Simulation summary

DFT (r2SCAN) predicts that Pd3Te (Fm-3m) has an atomic volume of 17 Å^3/atom.
r2SCAN+rVV10 predicts that C6H14AgClN2O4 (P21/m) has an atomic volume of 9 Å^3/atom. Experiment gives it a volume of 9.09 Å³/atom (150 K, diffraction).
r2SCAN+rVV10 predicts that SbPSe3 (Pnma) has an atomic volume of 25 Å^3/atom.
r2SCAN+rVV10 predicts that Pb2HgCl4 (C2/m) has an atomic volume of 34 Å^3/atom.
DFT (r2SCAN) gives Hf8C3N3S2 (P-3m1) an atomic volume of 13 Å^3/atom.
DFT (r2SCAN) gives Cu3Ni3S8 (R-3m) an atomic volume of 16 Å^3/atom.
DFT (r2SCAN) gives La8CoPdPt2 (P2/m) an atomic volume of 32 Å^3/atom.
r2SCAN+rVV10 predicts that C17H13NO5 (P-1) has an atomic volume of 9 Å^3/atom.
r2SCAN+rVV10 gives C8H6ClF3N2O4 (P-1) an atomic volume of 11 Å^3/atom. In experiments on it, the volume is 11.54 Å³/atom (293 K, diffraction).
DFT (r2SCAN) predicts that Ti3VC4 (I4/mmm) has an atomic volume of 10 Å^3/atom.
DFT (r2SCAN) predicts that Ba3Pd4P4 (C2/m) has an atomic volume of 22 Å^3/atom.
DFT (r2SCAN) predicts that ScZrIn3 (P21/c) has an atomic volume of 23 Å^3/atom.
DFT (r2SCAN) predicts that Ti3Ni2In3 (P-62m) has an atomic volume of 17 Å^3/atom.
DFT (r2SCAN) predicts that Sc3Hf4ZrN8 (R-3m) has an atomic volume of 12 Å^3/atom.
DFT (r2SCAN) gives MgGeB2O6 (C2/c) an atomic volume of 9 Å^3/atom.
DFT (r2SCAN) gives TlNpTaO6 (Imma) an atomic volume of 17 Å^3/atom.
r2SCAN+rVV10 predicts that C10H6N6O3 (P-1) has an atomic volume of 10 Å^3/atom.
DFT (r2SCAN) gives La4Ag2ZnAl (R-3m) an atomic volume of 28 Å^3/atom.
DFT (r2SCAN) gives La3AlSn3 (C2/m) an atomic volume of 30 Å^3/atom.
DFT (r2SCAN) gives Ag8InSn2 (C2/m) an atomic volume of 20 Å^3/atom.
r2SCAN+rVV10 gives RbCeCuCl6 (P-1) an atomic volume of 31 Å^3/atom.
r2SCAN+rVV10 gives Rb4AmO4 (C2/m) an atomic volume of 28 Å^3/atom.
r2SCAN+U+rVV10 predicts that CoGaBrCl4 (P-1) has an atomic volume of 26 Å^3/atom.
DFT (r2SCAN) predicts that Zr4Cu2S (C2/m) has an atomic volume of 19 Å^3/atom.